{"formula": "InGa2N2As", "sg": "Imm2", "case": "neutral Ga vacancy (next to 2 N), 30-atom cell", "xc": "HISS", "average DOS within approximately ±0.4 eV of the Fermi level [states/eV per atom]": 0.073}
{"formula": "V2S3", "sg": "P-1", "case": "Br substituting for S (site 2 of 3), 1 in 18", "xc": "r²SCAN", "average DOS within approximately ±0.4 eV of the Fermi level [states/eV per atom]": 0.450, "spin polarisation of the electronic states near the Fermi level [%]": 93.19, "M_tot per cell [μB]": 25, "largest single-site spin moment (m_max) [μB]": 2.046}
{"formula": "TiSn4S2Se8", "sg": "P3m1", "case": "P substituting for S (site 2 of 2), 1 in 6", "xc": "HSE06+D3(BJ)", "remark": "doubtful: it includes the strain energy of another functional's geometry", "ΔE_sub [eV]": 2.3}
{"formula": "tetragonal AgAl5Ni4(101) surface", "sg": "P4/mmm", "case": "film thickness 11.3 Å", "xc": "DFT-LDA", "remark": "doubtful: it includes the strain energy of another functional's geometry", "surface energy [J/m^2]": 2.5}
{"formula": "orthorhombic HfO8Ti2V(010) surface", "sg": "Immm", "case": "film thickness 9.8 Å", "xc": "GGA-PBEsol", "work function φ [eV]": 5.0}
{"formula": "CuAu-type IrNb", "case": "point defect Pd_Ir, substituted fraction x = 1/16", "xc": "GGA-PBEsol", "ΔE_sub [eV]": 0.3}
{"formula": "Cd3S2Se", "sg": "Fdd2", "xc": "SevenNet-0 (machine-learned potential)", "ΔE_f [eV atom⁻¹]": -0.6}
{"formula": "tetragonal C2CrNb2W", "sg": "P4mm", "case": "neutral point defect C_i, supercell of 24 atoms", "xc": "HISS+SOC", "average DOS within approximately ±0.4 eV of the Fermi level [states/eV per atom]": 0.361}
{"formula": "tetragonal As2CaCo2", "sg": "P4/nmm", "xc": "HISS", "total magnetic moment per atom [μ_B/atom]": 0.2}
{"formula": "SrGaSiH", "sg": "P3m1", "case": "(11-20) surface, 4.2 Å film", "xc": "HSE12", "calculated minimum direct band gap [eV]": 1.805}
{"formula": "inverse spinel dimagnesium titanate", "sg": "Imma", "case": "neutral point defect Mg_Ti, supercell of 28 atoms", "xc": "GGA-PBEsol", "average outward displacement of the defect's nearest neighbors [Å]": 0.091, "largest displacement of a host atom [Å]": 0.115}
{"formula": "triclinic B2S5Sr2", "sg": "P1", "case": "neutral point defect V_Sr (10-fold site), 36-atom supercell, elemental reference states", "xc": "GGA-PBEsol", "defect formation enthalpy ΔH_f [eV]": 7.0}
{"formula": "monoclinic BiCoZr3(010) surface", "sg": "P2_1/m", "case": "film thickness 7.9 Å", "xc": "HSEsol", "work function φ [eV]": 3.7}
{"formula": "orthorhombic K2P2Si", "sg": "Ibam", "case": "point defect Na_K, substituted fraction x = 1/12", "xc": "HSE", "calculated widest DOS gap near the Fermi level E_F [eV]": 1.929, "calculated electronic gap between occupied and empty levels [eV]": 1.929}
{"formula": "Cd5Se4Te", "sg": "I-4", "case": "(100) surface, 9.7 Å film", "xc": "GAM", "VBM depth below vacuum [eV]": 5.3}
{"formula": "FeNiPt", "case": "film with its surfaces parallel to the (100) planes, approximately 8 Å thick, indexed in the ordered unit cell, with Mn on the outermost Fe sites", "xc": "HSE", "total magnetic moment per atom [μ_B/atom]": 1.7}
{"formula": "orthorhombic Au2In", "sg": "Cmc2_1", "xc": "PET-OMAD-S (machine-learned potential)", "lowest ω_opt(Γ) (< 0 if imaginary) [1/cm]": 36.00}
{"formula": "Ir4Pt5", "sg": "I4/mmm", "case": "(100) surface, 8.2 Å film", "xc": "v2-sregTM", "average DOS within approximately ±0.2 eV of the Fermi level [states/eV per atom]": 1.526}
{"formula": "trigonal La2Pt6Zn(0001) surface", "sg": "P-3m1", "case": "film thickness 6.1 Å", "xc": "GGA-PBEsol", "surface energy [J/m^2]": 1.0}
{"formula": "rhombohedral Au6SiSr(10-10) surface", "sg": "R-3m", "case": "film thickness 9.7 Å", "xc": "r2SCAN+rVV10", "work function φ [eV]": 4.3}
{"formula": "Cu2Sn3", "sg": "R-3c", "case": "(0001) surface, 7.9 Å film", "xc": "r²SCAN", "surface energy [J/m^2]": 1.0}
{"formula": "rhombohedral ordered Cd0.8Zn0.2O(11-20) surface", "sg": "R3m", "case": "film thickness 7.0 Å", "lab value": "Cd0.8Zn0.2O (alloy, Fm-3m): optical gap = 2.52 eV (film, Optical gap)", "xc": "HSE", "calculated minimum direct band gap [eV]": 1.892}
{"formula": "orthorhombic BPd2", "sg": "Pnnm", "lab value": "volume = 12.47 Å³/atom (diffraction)", "xc": "PET-OMat-S (machine-learned potential)", "volume [Å^3/atom]": 13}
{"formula": "rhombohedral ordered Cd0.4Zn0.6S0.2Te0.8(11-20) surface", "sg": "R3m", "case": "film thickness 8.6 Å", "xc": "r²SCAN", "electron affinity [eV]": 3.6}